Simulation summary

crystal	symmetry	system	theory	mean atomic volume [Å3/atom]	expt.
tetragonal Pd6NiAg	#123	+1% uniaxial deformation along [001]	EAM (force field)	14.6	-
tetragonal Ta2Co	#140	-	PET-MAD-S 1.6 (machine-learned potential)	15.3	volume 15.49 Å³/atom (diffraction)
tetragonal CsRbNbCl4Br2	#119	+1.5% uniaxial deformation along [001]	r2SCAN	31.5	-
monoclinic HfTiVSe6	#8	+1.5% uniaxial deformation along [010]	BEEF-vdW	24.9	-